Simulation summary

| crystal | symmetry | system | method | remark | calculated E_g [eV] | experiment |
|---|---|---|---|---|---|---|
| NiCoSi4 | R-3m | - | rSCAN | - | 0.0 | - |
| Fe₃CoMn₂ | #12 | - | HSE06 | - | 0.0 | - |
| ordered AlP₀.₈Sb₀.₂ | #160 | under uniaxial strain of +0.75% in the [0001] direction | HSE06 | - | 0.5 | - |
| Sc₆CSb | #148 | - | HSE06 | - | 0.0 | - |
| Ni₂AuIn | #221 | - | PBEsol+DMFT | - | 0.0 | - |
| In3Al2Sb3As2 | Cm | at 2 GPa | HSE06 | - | 1.0 | - |
| ordered Ga₀.₂Al₀.₈Sb | #119 | - | mTASK | - | 1.8 | Ga0.2Al0.8Sb (alloy, F-43m): band gap = 1.49 eV (300 K, cast ingot, p-type 8.6e17 to 2.8e18 cm-3, optical) |
| BaAu2AlSn | P4/nmm | at 1.5 GPa | PBEsol | - | 0.0 | - |
| PbSb2O6-type strontium metaantimonate | #162 | - | PBEsol | - | 2.9 | band gap = 5.0 eV (powder, optical) |
| L10 PtCo | #123 | - | HSE06 | not the ground state | 0.0 | PtCo (phase not stated): band gap = 0 eV (metallic, no gap) |
| xenon | #194 | external pressure of 8 GPa | GLLB-SC | - | 9.2 | Xe (Fm-3m) at ambient pressure: band gap = 9.28 eV (experimental value quoted from Haensel et al.) |
| ZrNb₂SiC₄ | #160 | - | HSE06 | - | 0.0 | - |
| YSnGe | #194 | - | PBEsol | - | 0.0 | - |
| C₁₄H₄Se₁₂ | #2 | in the C₁₄H₄S₁₂ lattice | HSEsol+SOC | - | 1.2 | - |
| C₂Cl₄N₃P | #63 | +1% (001) biaxial strain, out-of-plane dimension fixed | optB86b-vdW | - | 3.8 | - |
| ZnSe | R3m | +1.5% biaxial strain in the (0001) plane | HSE06 | - | 2.2 | unstrained ZnSe (F-43m): band gap = 2.6 eV (0 K) |
| TiIrCuIn | F-43m | +1.6% biaxial strain in the (111) plane | optB88-vdW | - | 0.0 | - |
| Sc₃IrRhPb | #99 | - | PBEsol+DMFT | - | 0.0 | - |
| α-bismuth | - | shear strain of +2.25% between the [11̄00] and [112̄0] directions | HSE06 | - | 0.0 | unstrained Bi (R-3m): smallest direct gap = 0.01 eV (semimetal, gap at L point, approximate) |
| Mg2PbO4 | C2/m | - | HSE06 | - | 2.7 | - |
| SrAuBi | #194 | in the CaAuBi lattice | LDA | - | 0.0 | - |
| ScBiO3 | Cc | - | HSEsol | - | 3.7 | - |
| TaTi2Se4Te2 | P3m1 | - | LDA | - | 0.0 | - |
| KMnBiCl₆ | #149 | NSP calculation | LAK | - | 0.0 | - |